Computed values

1. Zn3BeSi2O8 (R3): r2SCAN, quasi-harmonic to first order axial thermal expansivity (1/c)(dc/dT) at 300 K from the r2SCAN meta-GGA 2.5 10⁻⁶/K
2. Y2Sc4Si6O21 (C2/m): r2SCAN, quasi-harmonic to first order axial thermal expansivity (1/c)(dc/dT) at 300 K from the r2SCAN meta-GGA 0.8 10⁻⁶/K
3. terbium metaborate (TbB3O6) (C2/c): r2SCAN, quasi-harmonic to first order axial thermal expansivity (1/c)(dc/dT) at 300 K from the r2SCAN meta-GGA 12.8 10⁻⁶/K
4. orthorhombic perovskite SZO (Pnma): r2SCAN, quasi-harmonic to first order axial thermal expansivity (1/c)(dc/dT) at 300 K from the r2SCAN meta-GGA 11.8 10⁻⁶/K; vs experimental value: linear thermal expansion coefficient 12.09 10⁻⁶/K (orthorhombic perovskite, along c, 295 to 953 K, high-temperature powder XRD)